Computed values

## Ga2 N4 Sc1 Y1 (P4mm)
DFT (r2SCAN) results
volume: 11.6 Å³/atom

## RhIrAgCu (P3m1)
optB88-vdW results
volume: 14.7 Å³/atom

## α-tin
AM05 results
remark: without LO-TO splitting
top optical phonon: 181 cm-1
experiment: Sn (diamond cubic (alpha-Sn), Fd-3m): highest zone-centre phonon = 198 cm⁻¹ (film, 300 K, Raman spectroscopy)

## TaHfC2 (P4/mmm), on the lattice of TaNbC2
DFT (PBEsol) results
phonon-limited resistivity at 300 K: 11.9 μΩ cm

## AgCuSn (R3m)
DFT (PBEsol) results
lowest optical phonon at the zone centre (negative if imaginary): 65.22 cm⁻¹

## rock-salt titanium carbide (Fm-3m), shear strain of +2.25% between the [110] and [001] directions
GFN1-xTB (tight binding) results
energy relative to the unstrained cell: 2.155 meV/atom
shear stress: 3.117 GPa

## Ag2 Mg1 Zn1 (Fm-3m)
vdW-DF-C09 results
volume: 16.3 Å³/atom
experiment: volume = 16.78 Å³/atom (diffraction)

## rutile tin dioxide, under biaxial strain of -4.5% in the (001) plane
rigid-ion Morse (force field) results
energy relative to the unstrained cell: 67.01 meV/atom
mean in-plane stress, positive in tension: -21.07 GPa

## boron nitride (P-6m2), under biaxial strain of -1.5% in the (0001) plane
rev-vdW-DF2 results
strain normal to the (0001) plane: -0.062 %

## O3-NaScO2
DFT (PBE) results
mean electron mass: 1.14 m_e

## ScAlN2 (P3m1)
revTPSS results
volume: 12.5 Å³/atom

## Ba (Im-3m)
revTPSS results
volume: 61.5 Å³/atom
experiment: volume = 63.44 Å³/atom (300 K, diffraction)

## B1 Ga1 N1 P1 (P3m1), under biaxial strain of +3% in the (0001) plane
DFT (r2SCAN) results
hole mass (harmonic mean over directions): 0.377 m_e
energy relative to the unstrained cell: 26.89 meV/atom
mean in-plane stress, positive in tension: 11.44 GPa

## Al3 N4 Sc1 (P3m1), in the unit cell of GaAl3N4
GW (G0W0@PBE) results
calculated smallest direct gap: 4.438 eV

## YScAlN3 (P3m1)
PET-OMAD-S (machine-learned potential) results
energy of formation: -1.64 eV/atom

## In1 Lu2 N3 (P-3m1)
HSEsol results
calculated band gap: 2.19 eV